DFT results

TiYSc2O6 [R32], at p = 15 GPa | SevenNet-l3i5+D3(BJ) (machine-learned potential) | atomic volume 11 Å3/atom
AgZr2 [I4/mmm] | MACE-MPA-0 (machine-learned potential) | atomic volume 21 Å3/atom [lab value: volume 21.08 Å³/atom (diffraction)]
SnSi7 [P21/m], +0.8% uniaxial strain along [001] | MACE-MPA-0 (machine-learned potential) | atomic volume 22 Å3/atom
Mo4AlS8 [F-43m] | SevenNet-l3i5 (machine-learned potential) | atomic volume 18 Å3/atom [lab value: volume 17.65 Å³/atom (diffraction)]
rock-salt ytterbium monoxide | PBE+D3(BJ)-ATM | atomic volume 14 Å3/atom [lab value: volume 14.35 Å³/atom (diffraction)]
YSc2N3 [P4/mmm] | PET-MAD-S 1.6 (machine-learned potential) | atomic volume 13 Å3/atom
Co2Pd [P-3m1], -3% biaxial strain in the (0001) plane | MACE-MPA-0 (machine-learned potential) | atomic volume 12 Å3/atom
Ba2PbSnO6 [P4/mmm], biaxial ε_∥ = -2.25%, (001) plane | PET-MAD-S 1.6 (machine-learned potential) | atomic volume 15 Å3/atom
AgBGe [P63/mmc] | DFT-LDA | atomic volume 14 Å3/atom
Na12Au2CuAgO8 [Amm2], biaxial ε_∥ = -3%, (001) plane | PET-OMat-S (machine-learned potential) | atomic volume 17 Å3/atom
SnPbO2 [Cmc21] | DFT-LDA | atomic volume 17 Å3/atom
FeNiB2 [Pmc21] | PET-MAD-S 1.6 (machine-learned potential) | atomic volume 8 Å3/atom
Hf2RuNi [P4/mmm], biaxial ε_∥ = +2%, (001) plane | PET-OMAD-S (machine-learned potential) | atomic volume 16 Å3/atom
TiTaMo6 [P4/mmm] | EAM (force field) | atomic volume 16 Å3/atom
CrNbCN [R3m] | PET-OMat-S (machine-learned potential) | atomic volume 10 Å3/atom
TaNbSe3 [P21/m], +3% uniaxial strain along [010] | DFT (PBE) | atomic volume 21 Å3/atom
zinc oxide (ZnO) | DFT (PBEsol) | atomic volume 12 Å3/atom [lab value: volume 11.90 Å³/atom (298 K, diffraction)]
In4B4As3P5 [Pmm2] | DFT (PBEsol) | atomic volume 18 Å3/atom
CdHgPb3Se5 [Imm2] | PET-MAD-S 1.6 (machine-learned potential) | atomic volume 35 Å3/atom
beta-silicon nitride, ε_[0001] = -0.5%, uniaxial | DFT (PBE) | atomic volume 11 Å3/atom [lab value: unstrained Si3N4 (P63/m): volume 10.39 Å³/atom (150 K, diffraction)]
TaWB2 [R-3m] | DFT (PBEsol) | atomic volume 11 Å3/atom
tungsten disilicide (WSi2) [P6/mmm] | DFT (PBE) | atomic volume 14 Å3/atom [lab value: WSi2 (I4/mmm): volume 13.48 Å³/atom (diffraction)]
LiAg2Al [P4/mmm], biaxial ε_∥ = +1.5%, (001) plane | MACE-MPA-0 (machine-learned potential) | atomic volume 16 Å3/atom [lab value: unstrained LiAg2Al (Fm-3m): volume 15.74 Å³/atom (diffraction)]
GaSc3N4 [Pmm2], at p = 4 GPa | SevenNet-l3i5 (machine-learned potential) | atomic volume 13 Å3/atom